formula & symmetry & system & functional & remark & V/N [Å³/atom] & experimental value \\
\hline
AgCu$_2$PTe$_4$ & Ama2 & - & PBEsol & doubtful: it relaxed to a cell whose proportions differ from the given one's by over 8% & 26 & - \\
BaSn$_2$ & P6/mmm & - & PET-OMat-S (machine-learned potential) & - & 37 & BaSn2 (P-3m1): volume = 34.65 Å³/atom (293 K, diffraction) \\
Nb$_2$RuPd$_3$Si$_4$ & P$\bar{4}$m2 & P = 15 GPa & MS-PBEl & - & 14 & - \\
MoZrTi$_2$O$_8$ & P422 & P = 3 GPa & CHGNet 0.3.0 (machine-learned potential) & - & 11 & - \\
MoRu$_2$Ni & P4/mmm & - & LDA & - & 13 & - \\
Ta$_3$Co$_5$ & Cmmm & - & PBEsol & - & 13 & - \\
magnesium zirconate & R$\bar{3}$c & - & rigid-ion Morse (force field) & - & 12 & - \\
Ru5Ir & P4/mmm & - & MACE-MPA-0 (machine-learned potential) & - & 14 & - \\
NaGaBi & C2/m & - & r2SCAN & - & 29 & - \\
vanadium oxydifluoride & C2/c & - & r2SCAN & - & 12 & - \\
Ga$_5$Al$_3$NSb$_7$ & Pmm2 & - & PBEsol & - & 26 & - \\
Ti$_3$Ru$_4$Zn & R$\bar{3}$m & - & PET-OMat-S (machine-learned potential) & - & 14 & - \\
CsLiTeBr$_4$Cl$_2$ & C2 & P = 4 GPa & r2SCAN & - & 30 & - \\
FeAu & R-3m & - & r2SCAN & - & 15 & - \\
W$_2$Mo$_2$CrN$_5$ & P3m1 & 9% unlike-species pairs, P3m1 ordering & PET-OMat-S (machine-learned potential) & - & 10 & - \\
InGaO$_3$ & Cmc2$_1$ & - & SevenNet-l3i5+D3(BJ) (machine-learned potential) & - & 13 & InGaO3 (P63/mmc): volume = 11.42 Å³/atom (diffraction) \\
tausonite (strontium titanate) & - & under biaxial strain of -2.4% in the (111) plane & SevenNet-l3i5 (machine-learned potential) & - & 12 & unstrained SrTiO3 (Pm-3m): volume = 11.85 Å³/atom (diffraction) \\
Cd$_3$HgS$_2$Se$_2$ & R3m & under biaxial strain of +1.6% in the (11$\bar{2}$0) plane & PBEsol & - & 27 & - \\
LaRuPbSi & P21/m & - & r2SCAN & - & 22 & - \\
Pd$_5$AuSn$_3$ & P6$_3$/mcm & P = 7.5 GPa & PET-OMAD-S (machine-learned potential) & - & 16 & - \\
Cs$_3$O$_4$F & I4/mmm & - & PET-OMAD-S (machine-learned potential) & - & 23 & - \\
Ba$_3$Ni$_2$O$_6$ & I4/mmm & - & PBEsol & - & 15 & - \\
BaAuZn & Cmcm & - & PBEsol & - & 27 & - \\
C6H5IN2 & P-1 & - & HSE06+D3(BJ) & - & 13 & - \\